DFT results

Compound & Symmetry & Case & Functional & Remark & Result & measured \\
\hline
(110)-oriented RuGe surface & Pm3̄m, cubic & 17.0-Å-thick slab & HSE06 & doubtful: the k-mesh, or the interpolation on it, may be too coarse & vacuum work function 4.86 eV & - \\
Pt3NiSi4 & Pmc21 & - & r²SCAN & - & calculated bandgap 0.00 eV & - \\
γ-CuBr & - & - & PET-OMAD-S+D3(BJ) (machine-learned potential) & - & cell volume per atom 21.0 Å^3/atom & volume 23.03 Å³/atom (diffraction) \\
AlAuFeMn & F4̄3m, cubic & neutral Au-on-Mn antisite, 32-atom host supercell & PBEsol & - & near-Fermi-level density of states (DOS, window half-width ≈ 0.4 eV) 0.552 states/eV per atom; spin polarization near EF 5.12 %; total magnetization of the cell 36.67 μB; maximum site-projected spin moment 3.049 μB & - \\
Ga₂In₂STe₃ & P3m1, trigonal & Pb-for-In substitution (next to 1 In and 3 Te), 1/8 substitution & HSE06 & doubtful & total magnetization of the cell 0.498 μB; maximum site-projected spin moment 0.104 μB & - \\
InTeI & P21/c & sheet, 1 layer & r2SCAN+D3(BJ) & - & EA 4.41 eV & - \\
Al₂Ta₃Ti₃C₄ & P3m1, trigonal & - & vdW-DF-C09 & - & near-Fermi-level density of states (DOS, window half-width ≈ 0.4 eV) 0.344 states/eV per atom & - \\
(100)-oriented PtK₂H₄ surface & I4/mmm, tetragonal & 5.7-Å-thick slab & PET-OMat-S (machine-learned potential) & - & E_surf 0.19 J m⁻² & - \\
Al₂GaInN₄ & Pm, monoclinic & - & PBEsol & - & total (electronic + ionic) dielectric constant 10.2 & - \\
TiZr₃N₂ & Amm2, orthorhombic & neutral N self-interstitial, 24-atom host supercell & r²SCAN & - & near-Fermi-level density of states (DOS, window half-width ≈ 0.4 eV) 0.456 states/eV per atom & - \\
(100)-oriented Al₆Co surface & I4/mmm, tetragonal & 4.2-Å-thick slab & PBEsol & - & near-Fermi-level density of states (DOS, window half-width ≈ 0.2 eV) 0.706 states/eV per atom & - \\
Cu & - & thin film exposing the (001) face, thickness ~11 Å, Au replacing the outermost Cu atoms & PBEsol & - & vacuum work function 5.16 eV & - \\
(010)-oriented NbHfN₂ surface & C2/m, monoclinic & 4.6-Å-thick slab & r²SCAN & - & near-Fermi-level density of states (DOS, window half-width ≈ 0.2 eV) 0.672 states/eV per atom & - \\
(112̄0)-oriented NbTaLi₂O₆ surface & R3̄, rhombohedral & 10.4-Å-thick slab & MACE-MPA-0 (machine-learned potential) & doubtful: the cells may differ in a second way, such as a distortion that only some of them made, so their differences needn't come from the stated change & E_surf 0.87 J m⁻² & - \\
GeSi₂O₆ & C2, monoclinic & Al-for-Ge substitution, 1/4 substitution & PBEsol & - & calculated width of the largest electronic gap close to EF 4.568 eV; calculated highest occupied to lowest unoccupied eigenvalue gap 0.000 eV & - \\
(001)-oriented Al₂Ti surface & Cmcm, orthorhombic & 3.8-Å-thick slab & PBE & - & vacuum work function 4.05 eV & - \\